HSE run on Ta2W2Mo (10-11) surface (R-3m, #166), 11.3-Å-thick slab (remark: doubtful: it includes the strain energy of another functional's geometry) finished: surface energy per unit area = 3.79 J/m^2
DFT-LDA run on ordered TaMoSe2.5Te1.5 (P3m1, #156) finished: mean density of states in a window of roughly ±0.4 eV centred on E_F = 0.423 states/eV per atom, largest single-site spin moment (m_max) = 0.000 μB
r²SCAN run on Cs2ZnSi (Cmcm, #63) finished: reciprocal of the direction-averaged inverse hole effective mass = 0.623 m_0
r²SCAN+SOC run on ScAg3Zn2 (P63/mmc, #194), Zr substituting for Sc, 1 out of 6 finished: mean density of states in a window of roughly ±0.4 eV centred on E_F = 0.494 states/eV per atom
HSE run on Cs2MgBr4 (1 0 0) surface (I4/mmm, #139), 13.4-Å-thick slab finished: conduction band minimum below the vacuum level = 1.81 eV
AM05 run on Y4HfN5 (I4/m, #87), S substituting for N (next to 2 Hf and 4 Y), 1 out of 15 finished: mean density of states in a window of roughly ±0.4 eV centred on E_F = 0.168 states/eV per atom
r²SCAN run on rock-salt SnSe (Fm-3m) finished: v_L (polycrystal) = 3.985 km s⁻¹, transverse acoustic velocity v_T in polycrystalline form = 2.306 km s⁻¹, elastic Debye temperature θ_D = 253.0 K; vs expt.: SnSe (Pnma): transverse speed of sound = 1250 m/s (ultrasonic pulse echo), Debye temperature = 189 K (polycrystal, calorimetric, T^3 term of the low-temperature heat capacity); SnSe (α, Pnma): longitudinal speed of sound = 2717 m/s
SevenNet-0 (machine-learned potential) run on ordered In0.25Ga0.75P0.75Sb0.25 (Pm, #6), neutral missing Ga atom (next to 4 P), 32-atom host supercell, chemical potentials taken from the elemental phases finished: E_form = 2.51 eV
DFT-LDA run on MoNiSi (Pnma) finished: mean density of states in a window of roughly ±0.4 eV centred on E_F = 0.714 states/eV per atom
PBE0@PBE run on TaNO (C2/m), (001) surface, 12.8 Å film finished: ionization energy = 7.21 eV
HSE run on ordered Mg0.5Zn0.5Se0.75Te0.25 (0 1 0) surface (Cm, #8), 6.3-Å-thick slab finished: conduction band minimum below the vacuum level = 3.15 eV
GGA-PBEsol run on Ti7PtC5 (Cm, #8), dopants far apart finished: mean density of states in a window of roughly ±0.4 eV centred on E_F = 0.538 states/eV per atom, pair binding energy (negative = bound) = 1.009 eV
GGA-PBEsol run on Ti3TaGa2N2 (P3m1), Fe substituting for Ga (next to 6 Ga and 6 Ti), 1 in 8 finished: mean density of states in a window of roughly ±0.4 eV centred on E_F = 0.472 states/eV per atom, spin polarization near E_F = -2.52 %, net spin magnetic moment per cell = 1.669 μB, largest single-site spin moment (m_max) = 2.284 μB
HSE run on Nb6IrSn (Pm-3, #200), Pb substituting for Sn, 1 out of 4 finished: mean density of states in a window of roughly ±0.4 eV centred on E_F = 0.763 states/eV per atom
SOGGA run on YCuSi (Pmmm, #47) finished: mean density of states in a window of roughly ±0.4 eV centred on E_F = 0.515 states/eV per atom
GGA-PBEsol run on SrAg2AlSe4 (0 0 1) surface (I222, #23), 11.7-Å-thick slab finished: mean density of states in a window of roughly ±0.2 eV centred on E_F = 0.280 states/eV per atom
HSE run on Ti3Ru2Fe (P4/mmm, #123), Mn substituting for Ru, 12.5% Mn-doped (remark: doubtful: the average over energy may be far from the value at the Fermi level itself, and can even change the other way) finished: mean density of states in a window of roughly ±0.4 eV centred on E_F = 0.157 states/eV per atom
PBEsol+DMFT run on W2FeB2 (P4/mbm, #127), Al substituting for B, 1 out of 12 finished: maximum long-time d-shell magnetic moment in the paramagnetic phase = 1.562 μB, maximum short-time (τ = 0) d-shell moment = 2.157 μB
SCAN run on Fr2GeP2 (Ibam, #72), Nb substituting for Ge, 25% Nb-doped (remark: doubtful) finished: computed largest energy gap near the Fermi level = 0.500 eV
SevenNet-0 (machine-learned potential) run on Ru2CoCuAl2 (P4/mmm) finished: mean atomic volume = 13.0 Å^3/atom
r²SCAN+rVV10 run on ZrWMo2S8 (P3m1, #156), La substituting for Zr, 1 out of 4 (remark: doubtful: the cells may differ in a second way, such as a distortion that only some of them made, so their differences needn't come from the stated change) finished: mean dopant-site bond length (CN = 6) = 2.769 Å
HSE run on ordered Sr0.5Ca0.5CrO4 (1 0 0) surface (I-4m2, #119), 7.4-Å-thick slab finished: average nearest-neighbor distance = 1.756 Å, slab thickness between the outermost nuclei = 6.413 Å, minimum nearest-neighbour distance = 1.586 Å
r²SCAN+rVV10 run on Co2P2O7 (P21/c), (010) surface, 4.8 Å film (remark: not the ground state) finished: ionization energy = 6.40 eV
r²SCAN+rVV10 run on ordered In0.5Ga0.5P0.25Sb0.75 (P3m1, #156), neutral antisite In on the Sb sublattice (site 3 of 3), 32-atom host supercell, chemical potentials taken from the elemental phases (remark: doubtful: it includes the strain energy of another functional's geometry) finished: E_form = 1.15 eV